At the DFT (PBEsol) level, PdFeAs$_2$Se$_2$ (#4) (sheared by +4.5% between the [100] and [010] axes) shows a mean distance to the nearest neighbour of 2.349 Å, a shortest distance from Se to its first shell of neighbours of 2.319 Å and a longest distance from Se to its first shell of neighbours of 2.584 Å. According to DFT (PBE), CuH (#186) (+2% (10$\bar{1}$0) biaxial strain) has a volume of 8.1 Å³ per atom. When unstrained CuH (P63mc) is measured, the volume is 8.36 Å³/atom (diffraction). At the SCAN level, beta′-AgMg shows a density of states within about 0.2 eV of the Fermi level of 0.268 states/eV per atom and a mean Fermi velocity of 13.50 10⁵ m/s. According to PBE+D3(BJ), WMo3S6Se2 (P-6m2) (+2.25% uniaxial strain along [11-20], other dimensions held) has a mean distance to the nearest neighbour of 2.433 Å, a shortest distance from S to its first shell of neighbours of 2.405 Å and a longest distance from S to its first shell of neighbours of 2.421 Å. At the DFT (PBE) level, Ga$_2$Ag$_2$Au (#41) (remark: doubtful: it includes the strain energy of another functional's geometry) shows a formation energy of 0.00 eV per atom. At the DFT (PBEsol) level, Ti$_3$WC$_4$ (#166) (+2% (0001) biaxial strain) shows a lattice constant a of 3.100 Å, a lattice constant c of 29.55 Å, a density of 7.604 g/cm³, a mean distance to the nearest neighbour of 2.168 Å, a shortest distance from C to its first shell of neighbours of 2.163 Å and a longest distance from C to its first shell of neighbours of 2.182 Å. At the DFT-LDA level, B1 InN (uniaxial [001] strain of -0.75%) shows a volume of 12.1 Å³ per atom. When unstrained InN (P63mc) is measured, the volume is 15.39 Å³/atom (diffraction). According to DFT-LDA, B2 TiNi has a formation energy of -0.38 eV per atom. Experimentally, it has a formation enthalpy of -15.9 kcal/mol (CsCl type, 298 K). At the DFT (PBEsol) level, Co$_4$Rh (#166) (uniaxial [0001] strain of +1%) shows a mean transverse strain of -0.214 %. According to SevenNet-0 (machine-learned potential), ordered Ta$_{0.5}$Nb$_{0.5}$P (#44) (-2.4% (010) biaxial strain) has a lowest optical phonon at the zone centre (negative if imaginary) of 112.1 cm⁻¹. At the DFT (PBE) level, GeHfCSn (#160) (at 1 GPa) shows a density of states within about 0.2 eV of the Fermi level of 0.387 states/eV per atom and a mean Fermi velocity of 7.325 10⁵ m/s. According to PET-OMAD-S (machine-learned potential), ordered Na$_{0.5}$Li$_{0.5}$Sn$_2$As$_2$ (#10) (+1.6% (001) biaxial strain) has a volume of 24.7 Å³ per atom.